Simulation summary

* Sr₂SnF₈ [#12]: revTPSS volume 16.1 Å³/atom
* Zr3W2 [I4/mmm]: HSE06 shear modulus (Hill average) 31.94 GPa, Young's modulus (Hill average) 87.43 GPa, elastic constant C11 185.9 GPa, elastic constant C12 103.9 GPa, elastic constant C13 90.58 GPa, elastic constant C33 109.6 GPa
* Sc2ZnGeO5 [P3m1]: r2SCAN+rVV10 volume 12.1 Å³/atom
* TiNbRh₆In₄ [#69]: HISS calculated band gap 0.00 eV
* C10Br8N2 [P21/c]: SevenNet-0+D3(BJ) (machine-learned potential) volume 20.7 Å³/atom
* MnCr₂Co₃ [#12]: MACE-MPA-0 (machine-learned potential) shear modulus (Hill average) 104.3 GPa, Young's modulus (Hill average) 262.2 GPa, Poisson's ratio (Hill average) 0.257, longitudinal speed of sound in a polycrystal 6.127 km/s, transverse speed of sound in a polycrystal 3.503 km/s, elastic Debye temperature 522.1 K
* Mo₃VSe₃Te₅ [#156]: r²SCAN density of states within about 0.4 eV of the Fermi level 0.127 states/eV per atom, spin polarisation near the Fermi level 23.92 %, largest spin moment on one atom 1.193 μB
* tin carbide [#186], uniaxial strain ∥ [112̄0]: +0.8%: r²SCAN hole mass (harmonic mean over directions) 0.235 m_e, energy relative to the unstrained cell 0.731 meV/atom, uniaxial stress, positive in tension 1.911 GPa
* Rb₂MgGeS₄ [#121]: HSE06 (remark: doubtful) mean electron effective mass 0.34 m_e
* LaAgF₄ [#123]: PET-MAD-S 1.6 (machine-learned potential) formation energy -3.35 eV/atom
* NaNi₂Ga [#194]: r²SCAN bulk modulus 50 GPa
* MnRhNiAl [#47]: r²SCAN volume 12.9 Å³/atom
* DyIrInGa₄ [#123]: SevenNet-l3i5 (machine-learned potential) shear modulus (Hill average) 26.15 GPa, Young's modulus (Hill average) 71.93 GPa, elastic constant C11 145.8 GPa, elastic constant C12 57.84 GPa, elastic constant C13 80.34 GPa, elastic constant C33 138.7 GPa
* MgZrPt₄Ga₂ [#38], +2% isotropic strain within the (001) plane: PET-OMAD-S (machine-learned potential) (remark: doubtful: the cell isn't fully relaxed) volume 16.4 Å³/atom
* GaB₂NAs₂ [#156]: SOGGA calculated band gap 0.00 eV
* Mg₂AlO₄ [#139]: optPBE-vdW density of states within about 0.2 eV of the Fermi level 0.606 states/eV per atom
* Sc₃Te₄ [#12]: PET-OMat-S (machine-learned potential) shear modulus (Hill average) 26.87 GPa, Young's modulus (Hill average) 66.45 GPa, Poisson's ratio (Hill average) 0.237, longitudinal speed of sound in a polycrystal 3.842 km/s, transverse speed of sound in a polycrystal 2.257 km/s, elastic Debye temperature 242.4 K
* Zr₃Pt₂NiSi₃ [#156]: PBEsol+DMFT largest lasting moment of a d shell in the paramagnet 0.025 μB, largest instantaneous moment of a d shell 1.022 μB
* ordered Au₂Sn₀.₅Ge₀.₅Sb [#65]: vdW-DF-C09 (remark: doubtful: it includes the strain energy of another functional's geometry) energy relative to the P2/m order -0.150 meV/atom
* C2H18HgN2O12S2 [P-1], at 1 GPa: TASK mean electron effective mass 2.28 m_e
* LiZn₂GaS₄ [#121], -1.6% isotropic strain within the (100) plane: PBEsol+D3 calculated band gap 2.43 eV
* LuTaO4 [I41/amd]: MACE-MPA-0+D3(BJ) (machine-learned potential) (remark: without LO-TO splitting) highest zone-center phonon frequency 914 cm-1
* skippenite (Bi2Se2Te) [R-3m], +3.6% uniaxial strain along [0001]: rVV10 calculated smallest direct gap 0.565 eV; vs experiment: unstrained Bi2Se2Te (alloy, R-3m): band gap = 0.25 eV (ARPES at 10-80 K)
* HfZrCu2Ga2 [P-6m2], +1% uniaxial strain along [0001]: r²SCAN density of states within about 0.4 eV of the Fermi level 0.623 states/eV per atom, energy relative to the unstrained cell 0.248 meV/atom, uniaxial stress, positive in tension 1.066 GPa